Simulation summary

At the PET-OMAD-S (machine-learned potential) level, In3GaPAs3 (R3m) shows an incompressibility of 58 GPa.
According to TPSS, magnesium boron nitride (P4/mmm) has a mean atomic volume of 11 Å³ per atom. Experimentally, Mg3BN3 (P63/mmc) has a volume of 12.46 Å³/atom (diffraction).
At the HSE12s level, cubic perovskite BaMoO3 (Pm-3m) (+0.5% uniaxial strain along [001]) shows a frequency of the lowest Γ-point optical mode (negative values denote imaginary frequencies) of 149.1 cm⁻¹.
At the LAK level, manganese hexafluorotitanate (Fm-3m) (uniaxial strain ε = +2% along [111]) shows a largest atomic spin magnetic moment of 4.615 μB.
According to DFT-r2SCAN, HfNbBN (R3m) has a formation enthalpy of -1.1 eV/atom.
According to DFT-HSE06, SrHfO3 (R-3c) has a mean atomic volume of 14 Å³ per atom.
According to AM05, HfZrAu4Cu2Zn4 (C2/m) has a formation enthalpy of -0.3 eV/atom.
At the SevenNet-0+D3(BJ) (machine-learned potential) level, CdSbO2Cl (P2_1/m) shows a shear modulus (VRH average) of 16.42 GPa, a Hill Young's modulus E_H of 44.84 GPa, a Poisson's ratio (Voigt–Reuss–Hill average) of 0.365, a polycrystalline longitudinal elastic wave velocity v_l of 3.749 km/s, a shear sound speed (polycrystalline) of 1.727 km/s and an elastic-constant Debye temperature T_D of 220.3 K.
At the DFT-PBEsol level, AuAgBr6 (P312) shows an elastic constant C44 of 7.45 GPa, a Poisson's ratio (Voigt–Reuss–Hill average) of 0.382, a polycrystalline longitudinal elastic wave velocity v_l of 2.618 km/s, a shear sound speed (polycrystalline) of 1.146 km/s and an elastic-constant Debye temperature T_D of 129.6 K.
At the MACE-MPA-0 (machine-learned potential) level, Pd5Ni (P4/mmm) shows an incompressibility of 153 GPa.
At the DFT (LDA) level, AgGeSb (P6_3mc) shows an incompressibility of 73 GPa.
At the DFT-PBEsol level, AgZn4Al2 (C2/m) (constrained to the MgZn4Al2 lattice) shows a mean NN distance of 2.620 Å and an avg. NN distance at the Ag site (20 neighbors) of 3.245 Å.